DFT results

## PbHgSe<sub>2</sub> (lead mercury selenide) (P-6m2)
PBE+D3(BJ) results
remark: doubtful
lattice constant c: 16.62 Å

## α-manganous sulfate, no spin
r²SCAN results
lattice constant c: 5.602 Å
density: 4.196 g/cm³
mean distance to the nearest neighbour: 1.564 Å
experiment: MnSO4 (Cmcm): a = 5.267, b = 8.046, c = 6.848 Å (diffraction, on the paper's own axes); MnSO4 (α, Cmcm): density 3.47 g/cm³ (X-ray density, from lattice constants)

## ThGeO4 (I41/amd), -3% uniaxial strain along [100]
r²SCAN results
lattice constant c: 6.626 Å
density: 7.214 g/cm³
mean distance to the nearest neighbour: 1.841 Å
shortest distance from O to its first shell of neighbours: 1.751 Å
longest distance from O to its first shell of neighbours: 1.752 Å
mean transverse strain: 0.656 %
experiment: unstrained ThGeO4 (zircon (β), I41/amd): density 7.16 g/cm³ (X-ray density); unstrained ThGeO4 (zircon, I41/amd): a = 7.24, c = 6.543 Å (300 K, powder neutron diffraction)

## chalcopyrite silver aluminum ditelluride, +1.5% uniaxial strain along [100]
LDA results
lattice constant c: 11.95 Å
density: 5.575 g/cm³
mean distance to the nearest neighbour: 2.639 Å
shortest distance from Ag to its first shell of neighbours: 2.714 Å
longest distance from Ag to its first shell of neighbours: 2.716 Å
mean transverse strain: -0.600 %
experiment: unstrained AgAlTe2 (I-42d): c = 11.85 Å

## Cu<sub>2</sub>InAlO<sub>4</sub> (copper indium aluminum oxide) (P-3m1), -2% biaxial strain in the (10-10) plane
PBEsol results
lattice constant c: 11.28 Å
density: 6.002 g/cm³
mean distance to the nearest neighbour: 1.862 Å
shortest distance from Al to its first shell of neighbours: 1.953 Å
longest distance from Al to its first shell of neighbours: 2.027 Å
strain normal to the (10-10) plane: 2.183 %

## Cu2CdSnO4 (P312), +1% biaxial strain in the (10-10) plane
PBEsol results
lattice constant c: 11.70 Å
density: 6.283 g/cm³
mean distance to the nearest neighbour: 1.916 Å
shortest distance from O to its first shell of neighbours: 1.797 Å
longest distance from O to its first shell of neighbours: 1.864 Å
strain normal to the (10-10) plane: -1.080 %

## MgZnSi<sub>2</sub>O<sub>6</sub> (R3), +0.5% biaxial strain in the (10-10) plane
PBEsol results
lattice constant c: 13.77 Å
density: 4.461 g/cm³
mean distance to the nearest neighbour: 1.821 Å
shortest distance from O to its first shell of neighbours: 1.766 Å
longest distance from O to its first shell of neighbours: 2.014 Å
strain normal to the (10-10) plane: -0.283 %

## CaSrSn2O6 (P4/mmm), at 12 GPa
LDA results
remark: doubtful
lattice constant c: 7.846 Å

## SnCuO2 (P4/nmm)
PBE+D3(BJ) results
remark: doubtful
lattice constant c: 7.868 Å

## Cd<sub>2</sub>HfGeO<sub>6</sub> (R3)
PBEsol results
remark: doubtful
lattice constant c: 13.63 Å
mean distance from the Hf site to its 6 nearest neighbours: 2.081 Å

## FeNiO<sub>3</sub> (iron nickel oxide) (R-3), +1% biaxial strain in the (10-10) plane
PBE results
lattice constant c: 13.54 Å
density: 5.832 g/cm³
mean distance to the nearest neighbour: 1.895 Å
shortest distance from Fe to its first shell of neighbours: 1.876 Å
longest distance from Fe to its first shell of neighbours: 1.941 Å
strain normal to the (10-10) plane: -0.829 %

## Cs<sub>2</sub>Cd<sub>2</sub>Cl<sub>3</sub>Br<sub>3</sub> (P-6m2), +1% biaxial strain in the (10-10) plane
PBE results
lattice constant c: 6.829 Å
density: 3.906 g/cm³
mean distance to the nearest neighbour: 2.951 Å
shortest distance from Cl to its first shell of neighbours: 2.672 Å
longest distance from Cl to its first shell of neighbours: 2.678 Å
strain normal to the (10-10) plane: -0.604 %

## CsPbCl<sub>2</sub>Br perovskite (P4/mmm), +1.2% biaxial strain in the (100) plane
PBE results
lattice constant c: 6.105 Å
density: 4.027 g/cm³
mean distance to the nearest neighbour: 3.148 Å
shortest distance from Cs to its first shell of neighbours: 4.072 Å
longest distance from Cs to its first shell of neighbours: 4.212 Å
strain normal to the (100) plane: -0.373 %

## ordered GaSe<sub>0.5</sub>S<sub>0.5</sub> (P3m1)
PBE+D3(BJ) results
remark: doubtful
lattice constant c: 15.64 Å

## Ru-Rh compound Ru<sub>7</sub>Rh<sub>3</sub> (P3m1), +1% biaxial strain in the (10-10) plane
PBEsol results
lattice constant c: 21.54 Å
density: 12.44 g/cm³
mean distance to the nearest neighbour: 2.629 Å
shortest distance from Rh to its first shell of neighbours: 2.658 Å
longest distance from Rh to its first shell of neighbours: 2.735 Å
strain normal to the (10-10) plane: -0.659 %

## GeTaCSn (R3m)
rVV10 results
remark: doubtful
lattice constant c: 26.06 Å

## Na2PtH4 (I4/mmm), -3% biaxial strain in the (100) plane
PBEsol results
lattice constant c: 6.447 Å
density: 4.763 g/cm³
mean distance to the nearest neighbour: 1.871 Å
shortest distance from Pt to its first shell of neighbours: 1.648 Å
longest distance from Pt to its first shell of neighbours: 1.648 Å
strain normal to the (100) plane: 1.496 %
experiment: unstrained Na2PtH4 (I4/mmm): a = 5.274, c = 6.788 Å (powder diffraction)

## K<sub>3</sub>CrF<sub>7</sub> (potassium chromium fluoride) (P4/mbm), -1.5% uniaxial strain along [100]
PBE results
lattice constant c: 5.642 Å
density: 2.769 g/cm³
mean distance to the nearest neighbour: 2.172 Å
shortest distance from Cr to its first shell of neighbours: 1.828 Å
longest distance from Cr to its first shell of neighbours: 1.879 Å
mean transverse strain: 0.631 %

## Sc<sub>2</sub>TiBiO<sub>6</sub> (scandium titanium bismuth oxide) (R3), +1.6% biaxial strain in the (11-20) plane
PBEsol results
lattice constant c: 14.56 Å
density: 5.878 g/cm³
mean distance to the nearest neighbour: 2.039 Å
shortest distance from Bi to its first shell of neighbours: 2.278 Å
longest distance from Bi to its first shell of neighbours: 2.318 Å
strain normal to the (11-20) plane: -1.538 %

## AgLi3Se2 (R-3m)
r²SCAN results
remark: doubtful
lattice constant c: 20.95 Å

## YFe<sub>2</sub>B<sub>2</sub> (yttrium iron boride) (I4/mmm), -1.5% biaxial strain in the (100) plane
PBE results
lattice constant c: 9.290 Å
density: 6.150 g/cm³
mean distance to the nearest neighbour: 2.170 Å
shortest distance from Fe to its first shell of neighbours: 1.985 Å
longest distance from Fe to its first shell of neighbours: 2.010 Å
strain normal to the (100) plane: 0.792 %
experiment: unstrained YFe2B2 (CeAl2Ga2 type, I4/mmm): a = 3.546, c = 9.555 Å

## γ-TiCu, +0.5% biaxial strain in the (100) plane
PBEsol results
lattice constant c: 5.872 Å
density: 6.643 g/cm³
mean distance to the nearest neighbour: 2.571 Å
shortest distance from Ti to its first shell of neighbours: 2.612 Å
longest distance from Ti to its first shell of neighbours: 3.142 Å
strain normal to the (100) plane: -0.620 %
experiment: unstrained TiCu (amorphous): density 6.25 g/cm³; unstrained TiCu (γ, B11, P4/nmm): a = 3.107, c = 5.919 Å

## tetragonal CeRu2Si2 (I4/mmm), -3% strain applied along the [100] axis
PBEsol results
lattice constant c: 9.661 Å
density: 8.059 g/cm³
mean distance to the nearest neighbour: 2.502 Å
shortest distance from Si to its first shell of neighbours: 2.352 Å
longest distance from Si to its first shell of neighbours: 2.515 Å
mean transverse strain: 1.089 %
experiment: unstrained CeRu2Si2 (body-centred tetragonal ThCr2Si2 type, I4/mmm): a = 4.197, c = 9.797 Å (diffraction)

## NaCuO (I4/mmm), -3% biaxial strain in the (100) plane
PBE results
lattice constant c: 4.604 Å
density: 3.758 g/cm³
mean distance to the nearest neighbour: 2.004 Å
shortest distance from Cu to its first shell of neighbours: 1.846 Å
longest distance from Cu to its first shell of neighbours: 1.849 Å
strain normal to the (100) plane: 2.400 %
experiment: unstrained NaCuO (I4/mmm): a = 8.861, c = 4.666 Å (diffraction)

## LiF (I4/mmm)
rev-vdW-DF2 results
remark: doubtful
lattice constant c: 11.26 Å

## L10 PdZn (P4/mmm), -1% uniaxial strain along [100]
PBEsol results
lattice constant c: 3.369 Å
density: 10.41 g/cm³
mean distance to the nearest neighbour: 2.627 Å
shortest distance from Pd to its first shell of neighbours: 2.627 Å
longest distance from Pd to its first shell of neighbours: 2.865 Å
mean transverse strain: 0.359 %
experiment: unstrained PdZn (P4/mmm): a = 2.899, c = 3.346 Å (diffraction)

## NaLiB2O4 (I-4), -1.2% uniaxial strain along [110]
PBE results
lattice constant c: 19.55 Å
density: 2.965 g/cm³
mean distance to the nearest neighbour: 1.653 Å
shortest distance from Li to its first shell of neighbours: 2.067 Å
longest distance from Li to its first shell of neighbours: 2.148 Å
mean transverse strain: 0.406 %

## CdSnS<sub>2</sub> (cadmium tin sulfide) (I4/mcm)
PBEsol results
lattice constant c: 6.341 Å
density: 4.481 g/cm³
mean distance to the nearest neighbour: 2.631 Å

## LaAgSb<sub>2</sub> (lanthanum silver antimonide) (P4/nmm), +1.2% biaxial strain in the (100) plane
r²SCAN results
lattice constant c: 11.19 Å
density: 7.474 g/cm³
mean distance to the nearest neighbour: 3.045 Å
shortest distance from Sb to its first shell of neighbours: 2.880 Å
longest distance from Sb to its first shell of neighbours: 3.464 Å
strain normal to the (100) plane: -0.891 %
experiment: unstrained LaAgSb2 (tetragonal high-temperature phase, P4/nmm): a = 4.39, c = 10.84 Å

## InAl3O6 (R3), +1.5% biaxial strain in the (10-10) plane
PBE results
lattice constant c: 13.66 Å
density: 4.877 g/cm³
mean distance to the nearest neighbour: 1.917 Å
shortest distance from Al to its first shell of neighbours: 1.880 Å
longest distance from Al to its first shell of neighbours: 2.077 Å
strain normal to the (10-10) plane: -0.955 %

## SrCaTi<sub>2</sub>O<sub>6</sub> (strontium calcium titanium oxide) (I-42m), at 12 GPa
PBEsol results
remark: doubtful
lattice constant c: 7.716 Å

## Zr3Ge3N8 (R-3m)
r²SCAN results
remark: doubtful
lattice constant c: 15.00 Å